Formula, Symmetry, Case, observed, Functional, Result
Ti3TaNi2, Fmm2, -, -, PBEsol, lowest zone-center optical phonon frequency (negative if imaginary) 118.7 1/cm; λ_e-ph 0.632; electron mean free path λ (300 K) 1.784 nm
Y2AsTe, R-3m, -, -, PET-MAD-S 1.6 (machine-learned potential), lowest zone-center optical phonon frequency (negative if imaginary) 104.3 1/cm
SrGeSb2O8, C2/m, -, -, PBEsol, lowest zone-center optical phonon frequency (negative if imaginary) -54.29 1/cm; mean high-frequency relative permittivity 3.926; zero-frequency electronic refractive index (directional average) 1.981
Pt3IrCa2, R-3m, -, -, PET-OMat-S (machine-learned potential), lowest zone-center optical phonon frequency (negative if imaginary) 77.96 1/cm
As4Te3, R-3m, at 1.5 GPa, -, LDA, lowest zone-center optical phonon frequency (negative if imaginary) 57.18 1/cm
BaCdOS, P63mc, -, -, PBEsol+U, lowest zone-center optical phonon frequency (negative if imaginary) 46.69 1/cm; mean high-frequency relative permittivity 5.169; zero-frequency electronic refractive index (directional average) 2.273; birefringence (n_e − n_o) -0.216
CaB2HfO6, R-3c, -, -, PBEsol, lowest zone-center optical phonon frequency (negative if imaginary) 48.08 1/cm; mean high-frequency relative permittivity 3.426; zero-frequency electronic refractive index (directional average) 1.851; birefringence (n_e − n_o) -0.137
SnB2TiS6, R-3, -, -, LDA, lowest zone-center optical phonon frequency (negative if imaginary) 46.08 1/cm
Ta2In, I4/mmm, on the lattice of V2In, -, PET-OMat-S (machine-learned potential), lowest zone-center optical phonon frequency (negative if imaginary) 174.3 1/cm
PdMoTi, P4/nmm, at the lattice parameters of VMoPd, -, HSE06, lowest zone-center optical phonon frequency (negative if imaginary) 107.1 1/cm
In2Al2PAsSb2, Fmm2, -, -, MACE-MPA-0 (machine-learned potential), lowest zone-center optical phonon frequency (negative if imaginary) 59.35 1/cm
alpha-Rh2As, -, -, -, HSE12, lowest zone-center optical phonon frequency (negative if imaginary) 243.7 1/cm
Al2B3N5, I-4m2, at 2 GPa, -, r²SCAN, lowest zone-center optical phonon frequency (negative if imaginary) 223.2 1/cm; mean high-frequency relative permittivity 4.501; zero-frequency electronic refractive index (directional average) 2.122; birefringence (n_e − n_o) -0.016
ScGaLi2O4, I-4, at the lattice parameters of Li2GaAlO4, -, HSEsol, lowest zone-center optical phonon frequency (negative if imaginary) 218.8 1/cm
Zn2MgSe3, I-4m2, -, "Zn2MgSe3 (alloy, P63mc): thermal conductivity 2.287 W/(m K) (295 K, photopyroelectric calorimetry)", PBEsol, "lowest zone-center optical phonon frequency (negative if imaginary) 58.11 1/cm; mean high-frequency relative permittivity 6.394; mean κ_lat (T = 300 K) 11.86 W m-1 K-1; phonon thermal conductivity perpendicular to the c-axis at room temperature 13.23 W m-1 K-1; isotopically pure lattice thermal conductivity κ_pure at room temperature, averaged over x, y and z 12.36 W m-1 K-1; zero-frequency electronic refractive index (directional average) 2.529"
FeAsTe, P21/c, -2% uniaxial strain along [010], -, r²SCAN, lowest zone-center optical phonon frequency (negative if imaginary) 103.8 1/cm
La2AlTe, Cmcm, on the lattice of La2InTe, -, HSE06, lowest zone-center optical phonon frequency (negative if imaginary) 43.30 1/cm
Al4AsTe3, I4/mmm, -, -, PBEsol, lowest zone-center optical phonon frequency (negative if imaginary) -53.13 1/cm
SnZr2Ba3O9, P-3m1, -, -, rigid-ion Morse (force field), lowest zone-center optical phonon frequency (negative if imaginary) 103.9 1/cm
Cu4ZrTe4, I-42m, on the lattice of Cu4TiTe4, -, r²SCAN, lowest zone-center optical phonon frequency (negative if imaginary) 60.95 1/cm
YP5, P21/m, -, -, r²SCAN, lowest zone-center optical phonon frequency (negative if imaginary) 104.4 1/cm
Mo6Ta4TiZr, C2/m, under 5 GPa pressure, -, PET-OMat-S (machine-learned potential), lowest zone-center optical phonon frequency (negative if imaginary) 106.2 1/cm
ordered Ga0.2Al0.8P, I-4, biaxially strained by -0.5% in the (110) plane, -, r²SCAN, lowest zone-center optical phonon frequency (negative if imaginary) 142.1 1/cm; mean high-frequency relative permittivity 7.694; zero-frequency electronic refractive index (directional average) 2.774
MgB2GeN4, I-42m, -, -, PBEsol+D3(BJ)-ATM, lowest zone-center optical phonon frequency (negative if imaginary) 314.6 1/cm; mean high-frequency relative permittivity 5.393; zero-frequency electronic refractive index (directional average) 2.322; birefringence (n_e − n_o) 0.103
4H-Ag, -, +1.2% strain applied along the [11-20] axis, -, HSE06, lowest zone-center optical phonon frequency (negative if imaginary) 43.16 1/cm
BiNa2K, Fm-3m, -, -, PBEsol, lowest zone-center optical phonon frequency (negative if imaginary) 81.39 1/cm
NbAu3Se2Te2, Cmm2, at the lattice parameters of Ag3NbSe2Te2, -, HSE06, lowest zone-center optical phonon frequency (negative if imaginary) 32.74 1/cm
Al2GaBP4, R3m, -, -, PET-OMat-S (machine-learned potential), lowest zone-center optical phonon frequency (negative if imaginary) 75.88 1/cm
CuFeN, P4/nmm, under 4 GPa pressure, -, PBEsol, lowest zone-center optical phonon frequency (negative if imaginary) 61.62 1/cm
Pb2Mg2Cs4As3P, Fmm2, at the lattice parameters of Cs4Mg2Cd2As3P, -, PET-MAD-S 1.6 (machine-learned potential), lowest zone-center optical phonon frequency (negative if imaginary) 21.65 1/cm
ordered Ga0.75Al0.25N, R3m, +1.6% strain applied along the [11-20] axis, -, PET-OMat-S (machine-learned potential), lowest zone-center optical phonon frequency (negative if imaginary) 104.2 1/cm
ordered Hf0.5Zr0.5O2, Cmmm, -, -, PBEsol, "lowest zone-center optical phonon frequency (negative if imaginary) 109.9 1/cm; mean κ_lat (T = 300 K) 18.86 W m-1 K-1; isotopically pure lattice thermal conductivity κ_pure at room temperature, averaged over x, y and z 19.03 W m-1 K-1"